{"compound": "ordered PbSi0.5Ge1.5", "space_group": "P3m1", "method": "LDA", "DOS within ~0.2 eV of E_F [states/eV per atom]": 0.147}
{"compound": "MgCu3O4 (magnesium copper oxide)", "space_group": "P-43m", "system": "at 12 GPa", "method": "PBE", "remark": "doubtful", "net spin moment [μB/atom]": 0.30}
{"compound": "ordered Sn0.75Ge0.25O", "space_group": "C2/m", "method": "rev-vdW-DF2", "distance from germanium to the closest atom in its first coordination shell [angstrom]": 1.916, "maximum first-shell Ge–neighbour separation r_max [angstrom]": 1.941}
{"compound": "Y2PbZrO6 (yttrium lead zirconium oxide)", "space_group": "R32", "system": "in the unit cell of Sc2PbZrO6", "method": "PBE", "calculated minimum direct band gap [eV]": 1.851}
{"compound": "Cd3Se2Te", "space_group": "Cmc21", "system": "-1.2% uniaxial strain along [100]", "method": "PET-OMAD-S+D3(BJ) (machine-learned potential)", "atomic volume [Å³/atom]": 28.9}
{"compound": "SnZnPAs", "space_group": "I2_12_12_1", "method": "mBJ", "calculated band gap [eV]": 0.97}
{"compound": "rutile SnO2", "space_group": "P42/mnm", "system": "-2% biaxial strain in the (110) plane", "method": "r²SCAN+SOC", "calculated band gap [eV]": 2.19, "expt.": "unstrained SnO2 (P42/mnm): band gap = 3.6 eV (bulk)"}
{"compound": "ordered ZrW0.5Mo0.5S4", "space_group": "Pm", "system": "ε_biax = +3% in the (001) plane, all other strains zero", "method": "PBE+D3(BJ)", "DOS within ~0.4 eV of E_F [states/eV per atom]": 0.579, "elastic strain energy [meV per atom]": 22.06, "half-trace of the in-plane stress tensor (compression negative) [GPa]": 6.013}
{"compound": "Li2Cu2NCl", "space_group": "Immm", "system": "+1% biaxial strain in the (010) plane", "method": "PBE", "calculated band gap [eV]": 1.78}
{"compound": "SnReS4", "space_group": "P3m1", "method": "PET-OMat-S (machine-learned potential)", "remark": "doubtful: it includes the strain energy of another functional's geometry", "formation energy from the elements [eV/atom]": -0.20}
{"compound": "rock-salt GaN", "method": "PBE", "atomic volume [Å³/atom]": 9.8, "expt.": "GaN (P63mc): volume = 11.52 Å³/atom (diffraction)"}
{"compound": "Sr2CrMnO5", "space_group": "Ima2", "method": "PBE+U", "atomic volume [Å³/atom]": 14.3}
{"compound": "MnFeTi4O8 (manganese iron titanium oxide)", "space_group": "F-43m", "system": "+1% isotropic strain within the (001) plane", "method": "PBEsol", "atomic volume [Å³/atom]": 10.8}
{"compound": "L12 Pt3Mn", "space_group": "Pm-3m", "system": "FM spin arrangement", "method": "optB88-vdW", "net spin moment [μB/atom]": 1.07, "expt.": "Pt3Mn (Pm-3m): net moment = 1.01 μB/atom (give or take 0.08, on a bulk sample)"}
{"compound": "telluronevskite (Bi3TeSe2)", "space_group": "P-3m1", "method": "r²SCAN+D3(BJ)", "remark": "doubtful: it includes the strain energy of another functional's geometry", "formation energy from the elements [eV/atom]": -0.29}
{"compound": "BaMn2SnO6 (barium manganese tin oxide)", "space_group": "P4/mmm", "method": "PBEsol", "net spin moment [μB/atom]": 0.60}